Within DFT (LDA), Ca2AlTaO6 in I4/m (under 8 GPa) (remark: doubtful) is found to have a harmonic mean of the directional hole effective masses of 1.978 m_e.
Within HSE06@PBE, a sheet of BiPS3 is found to have an electron affinity χ of 4.56 eV.
CsRbSc2Se4 in C2/m was studied in DFT (PBE), where its shortest Se nearest-neighbour distance equals 2.755 angstrom and its largest Se–ligand distance in the first coordination shell equals 2.780 angstrom.
Within PET-OMat-S (machine-learned potential), Li2SrGa2 in I4/mmm (+3% biaxial strain in the (001) plane) is found to have a lowest ω_opt(Γ) (< 0 if imaginary) of 68.14 1/cm.
Within PET-OMat-S (machine-learned potential), HfIr2NiSi4 in Pm is found to have a lowest ω_opt(Γ) (< 0 if imaginary) of 66.19 1/cm.
ordered KTa0.5Nb0.5O3 in R3m was studied in SevenNet-0 (machine-learned potential), where its formation enthalpy equals -2.59 eV per atom.
Within revPBE, KLaRuO4 in I4mm is found to have a DOS at the Fermi level of 0.622 states/eV per atom.
In the lab, ZnSe (F-43m) shows an electronic permittivity of 6. In the lab, ZnSe (phase not stated) shows a refractive index of 2.39 (single crystal, at 10600 nm, cubic). Within DFT (PBE), wurtzite ZnSe in P63mc (remark: doubtful) is found to have a one-third of the trace of the high-frequency dielectric tensor of 7.183 and a polarization-averaged long-wavelength refractive index of 2.680.
CdBeSSe in Cm was studied in DFT (PBE), where its mass per unit volume equals 4.532 g/cm^3, its average nearest-neighbor distance equals 2.264 angstrom, its lattice parameter along the a axis equals 14.72 angstrom, its unit-cell parameter b equals 3.843 angstrom, its lattice parameter c equals 9.351 angstrom and its β (conventional cell) equals 105.0 degrees.
Within DFT (PBEsol), ordered Cd0.5Zn0.5S0.5Se0.5 in P3m1 (under 2 GPa) is found to have a lowest ω_opt(Γ) (< 0 if imaginary) of 40.42 1/cm.
BiMn3F12 in Im-3m was studied in PBE+U, where its volume equals 17.0 Å³/atom.
HfTi3O8 in C2/m (-1.5% uniaxial strain along [010]) was studied in GFN1-xTB (tight binding), where its harmonic mean of the directional hole effective masses equals 0.821 m_e, its energy relative to the unstrained structure equals 1.922 meV atom⁻¹ and its uniaxial tensile stress (negative in compression) equals -4.330 GPa.
Within PET-OMat-S (machine-learned potential), HfZr2TaSi4 in Pmm2 is found to have a lowest ω_opt(Γ) (< 0 if imaginary) of -52.15 1/cm.
Within MACE-MPA-0 (machine-learned potential), a nanosheet of InSbS3 is found to have a lowest ω_opt(Γ) (< 0 if imaginary) of 31.31 1/cm.
Experiment gives unstrained NaRhO2 (R-3m) a band gap of 1.8 eV (298 K, UV-vis diffuse reflectance). NaRhO2 in R-3m (cell parameters taken from AgRhO2) was studied in DFT (PBE) (remark: doubtful: the gap is so narrow that the bands may be crossed or inverted), where its calculated direct gap Eg,dir equals 0.284 eV.
ordered Ta0.5Nb0.5Co3 in P4/mmm (biaxially strained by +1.6% in the (001) plane) was studied in DFT (PBEsol), where its mean density of states in a window of roughly ±0.2 eV centred on EF equals 1.043 states/eV per atom and its average of the two in-plane principal stresses (tension taken as positive) equals 6.293 GPa.
Within PET-OMAD-S (machine-learned potential), ordered Na0.5Li0.5CoO2 in Pmm2 (uniaxially strained by -2.4% along [001]) is found to have a volume of 9.4 Å³/atom.
A nanosheet of MoSSe was studied in DFT (r2SCAN) (remark: doubtful), where its work function Φ equals 4.48 eV.
Within DFT (PBE), a sheet of HfS2 is found to have an ionisation energy of 6.43 eV.
Li3Fe3NbO8 in R-3m (uniaxially strained by +0.75% along [0001]) was studied in DFT (PBE), where its volume equals 10.5 Å³/atom.
GeZrO4 in Pmmn was studied in MACE-MPA-0 (machine-learned potential) (remark: doubtful: it relaxed to a cell whose proportions differ from the given one's by over 8%), where its formation enthalpy equals -2.43 eV per atom.
Cu3In4 in I4/mmm (biaxially strained by +3% in the (100) plane, cell otherwise fixed) was studied in DFT (PBEsol), where its mean density of states in a window of roughly ±0.2 eV centred on EF equals 0.372 states/eV per atom, its energy relative to the unstrained structure equals 12.51 meV atom⁻¹ and its average of the two in-plane principal stresses (tension taken as positive) equals 3.277 GPa.
Within DFT (PBEsol), NiTe in P63/mmc (on the lattice of PdTe) is found to have a lowest ω_opt(Γ) (< 0 if imaginary) of 43.52 1/cm.
Within PBE+D3(BJ), InTe in P63/mmc (-0.8% uniaxial strain along [11-20]) is found to have an energy relative to the unstrained structure of 0.318 meV atom⁻¹ and a uniaxial tensile stress (negative in compression) of -0.361 GPa.
Within DFT (PBEsol), ordered W0.5Mo0.5N in P63/mmc (uniaxially strained by +1% along [1-100]) is found to have a mean density of states in a window of roughly ±0.2 eV centred on EF of 0.357 states/eV per atom and a uniaxial tensile stress (negative in compression) of 5.073 GPa.
ThRh2Si2 in I4/mmm (biaxially strained by +1.2% in the (100) plane) was studied in PET-OMat-S (machine-learned potential), where its volume equals 17.5 Å³/atom.
In2AlN3 in P3m1 was studied in PET-OMat-S (machine-learned potential), where its volume equals 14.2 Å³/atom.
HfZrO4 in Pc (+2.25% uniaxial strain along [001]) was studied in DFT (PBEsol), where its volume equals 11.6 Å³/atom.
Within PBE+D3(BJ), BaLi2 in P6/mmm is found to have a mean density of states in a window of roughly ±0.2 eV centred on EF of 0.781 states/eV per atom and a Fermi-surface average of vF of 4.099 10⁵ m/s.
As measured, WSSe (alloy, P63/mmc) has an optical gap of 1.77 eV (1 layer, micro-photoluminescence peak). Within DFT (PBE), WSSe in P-6m2 (cell parameters taken from ReSSe) is found to have a calculated direct gap Eg,dir of 1.249 eV.
Within DFT (PBEsol), Y2TiAlO6 in P4/mmm is found to have a magnetic moment of 0.04 Bohr magnetons per atom.
SrCuO2 in Cmcm (biaxially strained by -1% in the (001) plane) was studied in DFT (PBE) (remark: doubtful), where its ε⊥ (normal to the (001) plane) equals 0.575 %.